Calculated properties

| Formula | Space group | System | experiment | Functional | Result |
|---|---|---|---|---|---|
| NiPtAl4 | I41/amd | - | - | r²SCAN | density ρ 6.24 g/cm³; ΔE vs. competing phases 55 meV per atom; cohesive energy per atom 4.82 eV atom⁻¹; DOS at EF 0.38 per eV per atom |
| VTcB2 | I41md | compare: mixture | - | GGA-PBEsol | volume V from the PBE functional revised for solids (PBEsol) 9.22 Å³/atom; PBEsol formation energy -0.689 eV atom⁻¹ |
| Ba3PH3 | Pm-3m | - | - | r2SCAN+rVV10 | formation energy from the elements -0.62 eV atom⁻¹ |
| Cs3BaF5 | P2/m | - | - | r²SCAN | magnetic moment 0.00 Bohr magnetons per atom |
| Tl2MgNiCl6 | P-3m1 | - | - | r2SCAN+rVV10 | formation energy from the elements -1.50 eV atom⁻¹ |
| Bi2HgSe4 | C2/m | - | - | r2SCAN+rVV10 | formation energy from the elements -0.39 eV atom⁻¹ |
| AgCoF5 | C2/c | - | - | r2SCAN+rVV10 | site magnetic moment (max.) 2.95 μB; μ_0M_s 0.00 T; energy gain of the FM state over the most stable alternative spin configuration -33 meV per magnetic atom |
| MnNiCuIn | F-43m | - | - | r²SCAN | G 43 GPa; Young's modulus of elasticity 116 GPa |
| MgSiAsP | Pmc21 | - | - | HSE | calculated band gap 1.39 eV |
| AgSbSe2 | R-3m | - | AgSbSe2 (Fm-3m): band gap 0.58 eV (298 K) | HSEsol | calculated band gap 0.14 eV |
| lithium metaborate (LiBO2) | P41212 | - | LiBO2 (phase not stated): density 2.18 g/cm³ (298 K, monoclinic) | r²SCAN | density ρ 2.85 g/cm³; ΔE vs. competing phases 19 meV per atom; cohesive energy per atom 5.91 eV atom⁻¹ |
| Ra3PtSn | Pnma | - | - | r²SCAN | mean atomic volume 45.5 Å³/atom |
| SmMo6Se8 | R-3 | - | - | r²SCAN | mean atomic volume 20.8 Å³/atom |
| ThTa4C5 | P63/mmc | non-spin-polarized | - | r²SCAN | density ρ 13.79 g/cm³; cohesive energy per atom 8.19 eV atom⁻¹; DOS at EF 0.333 per eV per atom |
| CsDyZnSe3 | Cmcm | - | - | r²SCAN | formation energy from the elements -1.67 eV atom⁻¹ |
| Cs7Cu2Cl11 | P-1 | - | - | r2SCAN+rVV10 | mean atomic volume 30.8 Å³/atom |
| HfBe2 | P6/mmm | - | - | GGA-PBE | mean atomic volume 13.1 Å³/atom |
| HfCo6Ga6 | Immm | - | - | r²SCAN | density ρ 9.15 g/cm³; ΔE vs. competing phases 16 meV per atom; cohesive energy per atom 4.24 eV atom⁻¹; DOS at EF 0.25 per eV per atom |
| Li2Cu3Al | R-3m | - | - | r²SCAN | mean atomic volume 14.0 Å³/atom |
| Ba2Mg10Ge7 | I4/mmm | - | - | r²SCAN | density ρ 3.88 g/cm³; ΔE vs. competing phases 2 meV per atom; cohesive energy per atom 3.01 eV atom⁻¹; DOS at EF 0.07 per eV per atom |
| marcasite-type iron diphosphide | - | - | - | r²SCAN | G 169.8 GPa; Young's modulus of elasticity 392 GPa |
| C2N4Se2 | C2/m | - | - | r2SCAN+D4 | formation energy from the elements 0.50 eV atom⁻¹ |
| NaAgF4 | I4/mcm | - | density 4.23 g/cm³ (KBrF4 type, powder, X-ray density) | r²SCAN | density ρ 4.35 g/cm³; cohesive energy per atom 3.13 eV atom⁻¹ |
| ordered Rb0.5K1.5PtC2 | P21/m | - | - | r2SCAN+rVV10 | formation energy from the elements -0.13 eV atom⁻¹ |
| Li2PtBi | F-43m | - | - | r²SCAN | magnetic moment 0.00 Bohr magnetons per atom |
| alpha-copper divanadate | - | - | Cu2V2O7 (C2/c): bulk modulus 53.9 GPa (single crystal, single-crystal X-ray diffraction in helium) | r²SCAN | compression modulus 81 GPa |
| Cs4SnCl6 | R-3c | - | - | G0W0 from r2SCAN, before the exciton | calculated G0W0 band gap without excitonic effects 5.94 eV |
| potassium lithium tungstate (KLiWO4) | P63 | - | - | GGA-PBE | formation energy from the elements -2.26 eV atom⁻¹ |
| (H2SO4)(N3S4)(HSO4) | P1 | - | - | r2SCAN+D4 | density ρ 2.14 g/cm³; ΔE vs. competing phases 160 meV per atom |
| tetragonal thallium(I) pertechnetate | - | - | - | HSE | calculated minimum direct energy gap 3.24 eV |
| La2Sb | I4/mmm | - | volume 32.32 Å³/atom (diffraction) | GGA-PBE | mean atomic volume 32.9 Å³/atom |
| Pt2ZrSi | Cmcm | - | - | r²SCAN | density ρ 13.13 g/cm³; ΔE vs. competing phases 0 meV per atom; cohesive energy per atom 6.57 eV atom⁻¹; DOS at EF 0.37 per eV per atom |